Task: estimate the r²SCAN+rVV10 result for hexagonal BN (space group P-6m2).
Answer: calculated band gap 4.89 eV
In experiments on it, the optical gap is 6.04 eV (deep-UV cryogenic micro-photoluminescence of the exciton).

Q: What does vdW-DF-cx give for a sheet of CuSnO2 (space group P4mm) (2 layers)?
A: The calculated band gap is 0.00 eV.